C18H6Ca3O12 (R-3): theory against experiment

Volume: calculated: r²SCAN+rVV10 11.25 Å³/atom | experiment: 11.47 Å³/atom (190 K, diffraction)